Co2Ag2Ir3 (Cm, No. 8), +0.8% biaxial strain in the (001) plane / HSE06 (remark: doubtful: it relaxed to a cell whose proportions differ from the given one's by over 8%) / mean atomic volume: 14.9 A^3/atom
CCl3F3Si (C2/m, No. 12), at 1 GPa / BEEF-vdW / mean atomic volume: 20.4 A^3/atom; vs experimental value: CCl3F3Si (C2/m) at ambient pressure: volume = 21.24 Å³/atom (diffraction)
Ba2BiI (P4/mmm, No. 123) / TM / N(E) within ~0.2 eV of E_F: 0.205 states/eV per atom / Fermi-surface average of v_F: 3.211 10⁵ m/s
ordered Ti4Si0.5Ge0.5C2S (Imm2, No. 44), at 8 GPa / vdW-DF3-opt2 / N(E) within ~0.4 eV of E_F: 0.351 states/eV per atom
Mo3Co4Sn2 (P-3m1), +2.25% shear strain between [1-100] and [0001] / PBEsol+DMFT / maximum long-time d-shell magnetic moment in the paramagnetic phase: 0.886 μB / maximum instantaneous local moment of a d shell: 1.831 μB / quasiparticle mass enhancement: 2.083
dicalcium silicate (I4/mmm, No. 139), at 16 GPa / mBJ / calculated E_g (direct): 6.754 eV
Ir3CuAl6 (P3m1, No. 156) / LDA (remark: doubtful: it includes the strain energy of another functional's geometry) / enthalpy of formation: -0.69 eV atom⁻¹
HfSnPt3Se10 (P3m1, No. 156) / r²SCAN+rVV10 / ρ: 8.067 g/cc / mean NN distance: 2.583 angstrom / lattice constant a: 3.749 angstrom / c-axis length: 28.27 angstrom / average distance from the Hf site to its 6 nearest neighbors: 2.669 angstrom
Zr2Al3 (Fdd2, No. 43), -1% biaxial strain in the (001) plane / r2SCAN / N(E) within ~0.2 eV of E_F: 0.510 states/eV per atom / strain energy E_s: 2.889 meV/atom / mean in-plane stress (negative in compression): -2.561 GPa
NiZn2O4 (Imma), -1.5% biaxial strain in the (010) plane / SevenNet-0 (machine-learned potential) / mean atomic volume: 10.4 A^3/atom
CdSbS2Cl (C2/m, No. 12) / HSE12 / shear sound speed (polycrystalline): 1.961 km s⁻¹ / θ_D^el: 222.5 K
Al6PAs5 (R3, No. 146) / MACE-MPA-0 (machine-learned potential) / Hill shear modulus: 34.94 GPa / E_VRH: 92.32 GPa / C11: 133.5 GPa / C12: 65.91 GPa / C13: 53.22 GPa / C33: 164.0 GPa
ordered HgSe0.75S0.25 (Pm, No. 6) / r²SCAN+D3(BJ) / calculated band gap E_g: 1.24 eV
ZrMn6GaPb5 (P-6m2, No. 187), on the lattice of ZrMn6GaGe5 / HSE06 / net spin moment: 1.70 Bohr magnetons per atom
InGa2B2Bi5 (R3m, No. 160) / r2SCAN / lattice constant a: 4.280 angstrom / c-axis length: 54.23 angstrom / ρ: 7.648 g/cc / mean NN distance: 2.554 angstrom / minimum first-shell coordination distance d_min of In: 2.845 angstrom / first-shell In bond distance (max.): 2.919 angstrom
Si2H4O2SSe (Pc), at 3 GPa / HSE06+D3 / first-shell Si bond distance (max.): 1.470 angstrom / volume strain ε_V: -14.48 %
Li4Zn3 (I4/mmm, No. 139) / PBEsol / enthalpy of formation: -0.11 eV atom⁻¹
Mn4FeRu3Ni4Al4 (P-43m, No. 215), on the lattice of Mn4FeRu3Ni4Ga4 / HSE06 / net spin moment: 1.39 Bohr magnetons per atom
Ti12CO3N2 (Cmm2, No. 35), at 2.5 GPa / HSE03 / N(E) within ~0.4 eV of E_F: 0.417 states/eV per atom
carbon dioxide (P42/mnm, No. 136), at 4 GPa / HSE06+D3 (remark: doubtful: two programs disagree under rev-vdW-DF2) / calculated E_g (direct): 9.256 eV
ZrSn2S4Se2 (Cm, No. 8), +2.4% uniaxial strain along [010], other dimensions held / PET-OMat-S+D3(BJ) (machine-learned potential) / strain energy E_s: 4.692 meV/atom / σ (uniaxial, tension positive): 2.617 GPa
Sr4Hf3RuO12 (P4/mmm, No. 123) / r2SCAN / net spin moment: 0.11 Bohr magnetons per atom
HfTiC (P4/nmm, No. 129) / PET-MAD-S 1.6 (machine-learned potential) (remark: without LO-TO splitting) / highest optical phonon frequency at Γ: 468 cm⁻¹
Li3NbS2Se2 (Cmm2, No. 35) / PBE0 / calculated band gap E_g: 4.15 eV